First-principles data

formula & space group & case & functional & remark & cell volume per atom [A^3/atom] & measured \\
\hline
monoclinic AgAs$_3$Sn$_2$ & Cc & - & PET-OMat-S (machine-learned potential) & - & 29.0 & - \\
hexagonal Ru$_3$Zn & P$\bar{6}$m2 & -1% biaxial strain parallel to (10$\bar{1}$0) & PBEsol & - & 13.2 & - \\
tetragonal CaInMg & P4/nmm & under 3 GPa pressure & PET-OMat-S (machine-learned potential) & - & 26.1 & - \\
Al₂SSeTe & Cm, No. 8 & - & PET-OMat-S+D3(BJ) (machine-learned potential) & - & 25.6 & - \\
cubic HfMn$_4$Zr & F$\bar{4}$3m & uniaxial strain ε = -1% along [110] & HSE06 & doubtful & 18.0 & - \\
monoclinic AgTe$_2$Y & P2/m & - & AM05 & - & 30.1 & - \\
hexagonal BaSi$_2$ & P6/mmm & -2% biaxial strain parallel to (11$\bar{2}$0) & r2SCAN & - & 24.6 & unstrained BaSi2 (P6/mmm): volume = 26.87 Å³/atom (diffraction) \\
orthorhombic BrH$_4$ILi$_2$O$_2$ & Pmm2 & uniaxial strain ε = -1% along [001] & LDA & - & 12.8 & - \\